compound  symmetry  system  method  average volume per atom [Å^3/atom]  experiment
BaY6Si3B6O24F2  No. 156  -  hybrid DFT (HSE06)  10.9  BaY6Si3B6O24F2 (P3): volume 10.99 Å³/atom (diffraction)
aluminum arsenite (AlAsO3)  No. 148  -  r2SCAN+rVV10  12.3  -
SrRh2Si2  No. 139  -  DFT (r2SCAN)  18.0  -
Hf12Zr24C36N  No. 10  nonmagnetic calculation  DFT (r2SCAN)  12.8  -